DFT results

Formula & Symmetry & Case & Theory & Remark & Result & measured \\
\hline
YbFe$_{2}$Ge$_{2}$ & I4/mmm & NSP calculation & r2SCAN-L & 4f levels left out & calculated band-gap energy 0.00 eV & YbFe2Ge2 (I4/mmm): band gap 0 eV (a metal, no gap) \\
CdSiF6 & R-3 & - & GGA-PBEsol & - & bulk modulus K 25 GPa & - \\